At the DFT (PBE) level, TiOsTe (space group F-43m) shows a shear modulus (Hill average) of 60.45 GPa, a Young's modulus (Hill average) of 161.0 GPa, an elastic constant C11 of 238.7 GPa, an elastic constant C12 of 120.2 GPa and an elastic constant C44 of 61.29 GPa.

At the DFT (PBE) level, HgPbSSe (space group #25) shows a lowest optical phonon at the zone centre (negative if imaginary) of 20.60 cm⁻¹.

At the PBE+U level, Ge2Li2Ni2O7 (space group #40) shows a lattice constant a of 13.97 Å, a lattice constant b of 9.562 Å and a lattice constant c of 5.185 Å.

According to DFT (PBEsol), N3NbTa2 (space group #189) (+3% strain along the [0001] axis, no transverse cell relaxation) has a density of states within about 0.4 eV of the Fermi level of 0.121 states/eV per atom, an energy relative to the unstrained cell of 19.87 meV/atom and a uniaxial stress, positive in tension of 18.38 GPa.

According to DFT-LDA, Sn5GeSi2 (space group Cm) has a density of states within about 0.2 eV of the Fermi level of 0.047 states/eV per atom.

According to DFT (PBE), Ca122 (CaFe2As2) (space group #139) (fixed BaFe2As2 cell) has a calculated band gap of 0.00 eV.

Experiment gives AuCu (P4/mmm) a volume of 14.39 Å³/atom (diffraction). At the DFT-LDA level, L10 AuCu shows a volume of 13.8 Å³/atom.

Measurements on ZrC (Fm-3m) find a bulk modulus of 223 GPa (rock salt, single crystal, from measured single-crystal elastic constants). According to DFT-LDA, cubic zirconium carbide (remark: doubtful) has a bulk modulus of 247 GPa.

According to rev-vdW-DF2, Pb2SnO3 (space group P21/m) (-2.4% uniaxial strain along [100]) has a volume of 19.3 Å³/atom.

At the DFT (PBE) level, CuNaO (space group #139) (+1.5% axial strain in the [100] direction) shows an energy relative to the unstrained cell of 0.610 meV/atom and a uniaxial stress, positive in tension of 0.917 GPa.

According to DFT-LDA, C2N2NbTa7 (space group #6) (under biaxial strain of -3.6% in the (010) plane) has a density of states within about 0.4 eV of the Fermi level of 0.354 states/eV per atom.

According to DFT (PBE), C3Hf2Ti (space group #164) has an energy of formation of -0.92 eV/atom.

According to mBJ, Ga4MgO8Zn (space group #216) has a mean electron mass of 0.36 m_e.

At the PET-OMat-S (machine-learned potential) level, Co2Ge8NiPt (space group #12) (under biaxial strain of +0.8% in the (001) plane) shows a volume of 16.1 Å³/atom.

At the PET-MAD-S 1.6 (machine-learned potential) level, Ag3In (space group P-3m1) shows an energy of formation of 0.03 eV/atom.

According to PET-MAD-S 1.6 (machine-learned potential), B3InN4 (space group #215) has an energy of formation of -0.30 eV/atom.

At the DFT (PBEsol) level, ordered W0.75Mo0.25O3 (space group #75) ((001) plane strained biaxially by -1.5%, remaining dimensions unchanged) shows an energy relative to the unstrained cell of 3.806 meV/atom and a mean in-plane stress, positive in tension of -2.684 GPa.

According to SevenNet-l3i5 (machine-learned potential), CdHf4Pd (space group #12) (-1% axial strain in the [010] direction) has a volume of 20.7 Å³/atom.

According to rSCAN, LiPd2Si (space group #225) has a volume of 13.0 Å³/atom.

According to SevenNet-0 (machine-learned potential), Mg2O6TiZr (space group #146) has a shear modulus (Hill average) of 64.98 GPa, a Young's modulus (Hill average) of 170.0 GPa, an elastic constant C11 of 251.1 GPa, an elastic constant C12 of 119.3 GPa, an elastic constant C13 of 92.66 GPa and an elastic constant C33 of 225.2 GPa.

At the GFN1-xTB (tight binding) level, 4H-silicon carbide (space group #186) (initialized in the P63mc phase) shows an energy relative to the Cm structure of -154.2 meV/atom.

According to DFT (PBEsol), ZrPtGe (space group F-43m) has a hole mass (harmonic mean over directions) of 0.402 m_e, a shear modulus (Hill average) of 65.05 GPa, a Young's modulus (Hill average) of 171.7 GPa, an elastic constant C11 of 223.4 GPa and an elastic constant C12 of 126.2 GPa.

According to PET-OMAD-S (machine-learned potential), As6Ga2In5Sb (space group #160) has a lowest optical phonon at the zone centre (negative if imaginary) of 23.74 cm⁻¹.

According to DFT (PBE), AsFe2Li2P (space group #99) (alternating spin-up and spin-down (100) planes) has a density of 4.588 g/cm³ and a mean distance to the nearest neighbour of 2.382 Å.

At the r2SCAN meta-GGA level, CdF6RbV (space group #74) shows a largest spin moment on one atom of 1.850 μB.

At the r2SCAN meta-GGA level, Sr2PbSnO6 (space group I4/m) shows a density of 7.050 g/cm³, a mean distance to the nearest neighbour of 2.177 Å, a lattice constant a of 5.769 Å, a lattice constant c of 8.452 Å and a mean distance from the Pb site to its 6 nearest neighbours of 2.157 Å.

When Ga0.5In0.5N (alloy, wurtzite, P63mc) is measured, the band gap is 1.75 eV (film, 295 K, optical absorption). At the B3LYP level, ordered Ga0.5In0.5N (space group #156) (under an applied pressure of 0.5 GPa) shows a calculated smallest direct gap of 1.532 eV.

At the PBE+D3(BJ) level, ordered AlSe0.75S0.25 (space group #156) (under biaxial strain of +3% in the (0001) plane) shows a hole mass (harmonic mean over directions) of 0.432 m_e, an energy relative to the unstrained cell of 14.58 meV/atom and a mean in-plane stress, positive in tension of 3.184 GPa.

At the PET-OMAD-S+D3(BJ) (machine-learned potential) level, Cl3Cs2I3Sn2 (space group #47) shows an energy of formation of -1.39 eV/atom.

According to PET-OMAD-S (machine-learned potential), ordered CdTe0.75Se0.25 (space group #215) (remark: without LO-TO splitting) has a top optical phonon of 165 cm-1.

At the r2SCAN meta-GGA level, F6FeHgNa (space group #150) shows a largest spin moment on one atom of 4.280 μB.

At the optB88-vdW level, Cd2SeTe (space group P-4m2) (+3% biaxial strain in the (001) plane) shows a volume of 33.5 Å³/atom.